InBi in P4/nmm, no. 129 was studied in PBEsol, where its volume equals 29.2 Å³ per atom. In the lab, it shows a volume of 29.88 Å³/atom (diffraction).
Within PBE+D3, a neutral vacant indium site (Va$_{In}$) (site 6 of 6) in In$_{3}$P$_{2}$As in P3m1, no. 156 (36-atom cell, from the pure elements) (remark: doubtful: it includes the strain energy of another functional's geometry) is found to have a formation energy of 3.09 eV.
AlGa$_{5}$PAs$_{2}$Sb$_{3}$ in Pm, no. 6 was studied in PET-OMat-S (machine-learned potential), where its volume equals 26.3 Å³ per atom.
ScAl2BiO6 in R3 was studied in PBEsol, where its volume equals 10.4 Å³ per atom.
Cs$_{2}$AgCuO$_{2}$(010) surface in C2/m, no. 12 (8.9 Å film) was studied in revPBE (remark: doubtful: it includes the strain energy of another functional's geometry), where its surface energy equals 0.23 J/m².
Sn$_{2}$CGe(11-20) surface in R3m, no. 160 (3.9 Å film) was studied in revPBE, where its ionization potential equals 4.45 eV.
Within HSE06@PBE, C(10-11) surface in R-3, no. 148 (13.4 Å film, hydrogen-capped) is found to have a theoretical band gap of 3.68 eV. Experiment gives bulk C (diamond, Fd-3m) a band gap of 5.5 eV (298 K).
An ultrathin sheet of Zn$_{2}$GeP$_{2}$Cl$_{2}$ in C2, no. 5 (1 layer) was studied in PBEsol+D3(BJ) (remark: doubtful: it includes the strain energy of another functional's geometry), where its formation energy equals -0.12 eV per atom.
The (001) surface of TiO2(B) in C2/m (12.7 Å film) was studied in PBE, where its mean distance to the nearest neighbour equals 1.864 Å, its distance between the film's outermost nuclei equals 11.00 Å and its shortest distance between two atoms equals 1.788 Å.
Zn substituting for Ga in GaAlAs2 in Pmn21 (1 in 8) was studied in PET-MAD-S 1.6+D3(BJ) (machine-learned potential), where its substitution energy equals 0.53 eV.
Within WC, an ultrathin sheet of BC$_{15}$ (close pair) is found to have an electron affinity of 5.27 eV.
corundum-type In$_{2}$O$_{3}$(0001) surface in R-3c, no. 167 (7.4 Å film) was studied in revPBE, where its surface energy equals 0.89 J/m².